Experimentally, unstrained YSi2 (phase not stated) has a band gap of 0 eV (metallic, no gap). Calculations on ThSi2-type YSi2 (space group I41/amd) (+3% uniaxial strain along [100]) with HSE06 yield a calculated bandgap energy of 0.0 eV.
Calculations on BaCaAs2 (space group P-6m2) with PBEsol yield a Hill shear modulus of 24.03 GPa, a Young's modulus (Voigt–Reuss–Hill average) of 60.79 GPa, an elastic tensor component C$_{11}$ of 73.23 GPa, an elastic tensor component C$_{12}$ of 34.46 GPa, an elastic tensor component C$_{13}$ of 24.86 GPa and an elastic tensor component C$_{33}$ of 73.55 GPa.
With r2SCAN, we obtain for SrMg$_2$PtGe (space group I4mm) a lattice parameter a of 4.451 Å, a lattice constant c of 11.34 Å, a D$_{calc}$ of 5.970 g/cm^3 and an avg. NN distance r$_{NN}$ of 2.744 Å.
With LDA, we obtain for YScInN$_3$ (space group I4mm) ((001)-plane biaxial strain: +0.8%) a strain energy per atom of 1.634 meV atom⁻¹ and a mean in-plane stress (negative in compression) of 2.561 GPa.
Calculations on Pd2Si3 (space group P63/mmc) (+1.2% uniaxial strain along [0001]) with LDA yield a cell volume per atom of 15 A^3/atom.
With HSE06, we obtain for BaSrV$_2$O$_7$ (space group C2) a calculated bandgap energy of 4.9 eV.
Calculations on La$_3$LuCu$_4$O$_4$ (space group I4mm) with optPBE-vdW yield a cell volume per atom of 19 A^3/atom.
With PET-MAD-S 1.6 (machine-learned potential), we obtain for LaAg$_2$Al$_2$ (space group I4/mmm) ((110)-plane biaxial strain: +1.5%) (remark: doubtful: it relaxed to a cell whose proportions differ from the given one's by over 8%; without LO-TO splitting) an ω$_{max}$(Γ) of 323 cm⁻¹.
Measurements on Lu2Si2O7 (C2/m) find an optical gap of 7.15 eV (10 K, exciton peak in synchrotron VUV luminescence excitation). With TPSSh, we obtain for beta-lutetium pyrosilicate a calculated bandgap energy of 5.9 eV.
With HSE06, we obtain for MnIrCoGe (space group F-43m) (remark: without LO-TO splitting) an ω$_{max}$(Γ) of 260 cm⁻¹.
Calculations on Hf2SSe2Te (space group P3m1) with optB88-vdW yield a ΔE$_f$ of -1.4 eV atom⁻¹.
With PBEsol, we obtain for Ba$_2$SrInN (space group P4/mmm) a product of resistivity and electron mean free path in the ab plane of 18.03 10⁻¹⁶ Ω m², an out-of-plane (c-axis) ρλ product of 13.96 10⁻¹⁶ Ω m², a Voigt-Reuss-Hill Poisson ratio ν$_{VRH}$ of 0.290, a longitudinal sound velocity v$_l$ (polycrystalline) of 3.312 km/s, a polycrystalline shear wave velocity of 1.802 km/s and a Θ$_D$ (elastic) of 189.5 K.
Calculations on MgZnSeS (space group Cc) with PBEsol yield a cell volume per atom of 22 A^3/atom.
With HSEsol, we obtain for MgCdSi2P4 (space group I-4) a reciprocal of the direction-averaged inverse hole effective mass of 0.357 m_0 and a formation energy referenced to the I-42d phases of MgSiP$_2$ and CdSiP$_2$ of -2.502 meV atom⁻¹.
Calculations on In2Ga5P7 (space group I-4m2) with r2SCAN (remark: without LO-TO splitting) yield an ω$_{max}$(Γ) of 379 cm⁻¹.
Experimentally, Rb2TiCl6 (Fm-3m) has a formation enthalpy of -1767 kJ/mol, or -2.035 eV/atom. With PET-MAD-S 1.6 (machine-learned potential), we obtain for vacancy-ordered double perovskite rubidium hexachlorotitanate (space group Fm-3m) a ΔE$_f$ of -2.1 eV atom⁻¹.
With HSE06+D3(BJ), we obtain for ZrV$_2$S$_3$Se$_3$ (space group P3m1) a calculated bandgap energy of 0.0 eV.
Calculations on MgZn$_2$SSe$_2$ (space group Imm2) with HISS yield a calculated bandgap energy of 3.3 eV.
Calculations on magnesium indium telluride (space group I-42m) with PBEsol (remark: doubtful) yield a static relative permittivity of 13.
Calculations on CrNi5 (space group P-62m) with MEAM (force field) yield a Hill shear modulus of 80.39 GPa, a Young's modulus (Voigt–Reuss–Hill average) of 210.8 GPa, an elastic tensor component C$_{11}$ of 311.6 GPa, an elastic tensor component C$_{12}$ of 149.2 GPa, an elastic tensor component C$_{13}$ of 99.78 GPa and an elastic tensor component C$_{33}$ of 350.4 GPa.
With r2SCAN, we obtain for HfNb$_3$AuIn (space group P1) a ΔE$_f$ of -0.2 eV atom⁻¹.
Experiment gives MgLiVO4 (Cmcm) at ambient pressure a volume of 10.80 Å³/atom (293 K, diffraction). Calculations on MgLiVO$_4$ (space group Cmcm) (pressure: 5 GPa) with r2SCAN yield a cell volume per atom of 10 A^3/atom.
Calculations on Sr$_2$AgSi (space group Amm2) with MACE-MPA-0 (machine-learned potential) (remark: doubtful: it relaxed to a cell whose proportions differ from the given one's by over 8%) yield a Hill shear modulus of 18.43 GPa, a Young's modulus (Voigt–Reuss–Hill average) of 46.77 GPa, a Voigt-Reuss-Hill Poisson ratio ν$_{VRH}$ of 0.269, a longitudinal sound velocity v$_l$ (polycrystalline) of 3.719 km/s, a polycrystalline shear wave velocity of 2.092 km/s and a Θ$_D$ (elastic) of 221.4 K.
Calculations on PdNiAuIn (space group P-1) with HSE06 yield a calculated bandgap energy of 0.0 eV.